Simulation summary

[r²SCAN+U] triclinic MnSO4 [P-1, No. 2]: atomic volume = 13.2 Å^3/atom; vs measured: MnSO4 (Cmcm): volume = 12.09 Å³/atom (diffraction)